Simulation summary

Compound & Symmetry & Case & Theory & Remark & Result & experiment \\
\hline
trigonal ordered In$_{0.5}$Al$_{0.5}$Sb$_{0.5}$As$_{0.5}$ & P3m1 & (11$\bar{2}$0) slab, 6.6 Å film & r2SCAN+D3(BJ)-ATM & - & electron affinity (EA) 4.28 eV & - \\
rhombohedral BaIPSr & R3m & - & PBEsol & - & theoretical E$_g$ (direct) 1.316 eV & - \\
monoclinic MoSSe$_4$Te$_3$TiW$_2$ & Pm & - & SCAN & doubtful: it includes the strain energy of another functional's geometry & formation energy from the elements -0.50 eV per atom & - \\
tetragonal Al$_2$CuRu & P4/mmm & - & LDA & - & D(E) averaged from about 0.2 eV below to about 0.2 eV above E$_F$ 0.296 states/eV per atom; avg. Fermi velocity v$_F$ 6.699 10⁵ m/s & - \\
cubic cesium iodide & - & - & MACE-MPA-0 (machine-learned potential) & - & atomic volume 51.2 Å3/atom & volume = 47.62 Å³/atom (diffraction) \\
monoclinic ordered Cd$_{0.25}$Zn$_{0.75}$O & Cm & - & SevenNet-0 (machine-learned potential) & - & isotropic shear modulus μ (Hill approximation) 31.93 GPa; Young's modulus (Voigt–Reuss–Hill average) 88.08 GPa; Poisson's ratio (Voigt–Reuss–Hill average) 0.379; polycrystalline longitudinal sound velocity 5.349 km s⁻¹; speed of sound (shear waves, polycrystal) 2.359 km s⁻¹; Debye temperature from elastic constants 333.1 K & - \\
hexagonal tungsten mononitride & P6$_3$/mmc & (10$\bar{1}$0) slab, 7.3 Å film & PBE & - & WF 4.64 eV & WN (phase not stated): work function = 5 eV (capacitor top electrode material) \\
monoclinic ordered SnSe$_{0.5}$Te$_{0.5}$ & P2$_1$/m & isolated sheet, 1 layer & LDA & - & theoretical E$_g$ (direct) 0.946 eV & - \\